Computed values

Experimentally, ScFeGe (P-62m) has an ordered moment of 0.53 μB (for Fe, at 4 K, by neutron diffraction, on a single crystal). Within GGA-PBE, ScFeGe (P-62m) (uniaxial strain ∥ [0001]: +1.6%) is found to have a density of states within about 0.2 eV of the Fermi energy of 0.993 states/eV per atom, a near-EF spin polarization of -51.40 %, a highest spin moment of any atom of 1.982 μB, an energy difference ΔE with respect to the unstrained lattice of 1.328 meV atom⁻¹ and a uniaxial stress σ (positive in tension) of 1.752 GPa.
Within GGA-PBEsol, Fe2Co (I4/mmm) (remark: not the ground state) is found to have a density of states within about 0.2 eV of the Fermi energy of 1.716 states/eV per atom, an average Fermi velocity of 2.483 10⁵ m/s, a near-EF spin polarization of 35.65 % and a highest spin moment of any atom of 1.935 μB.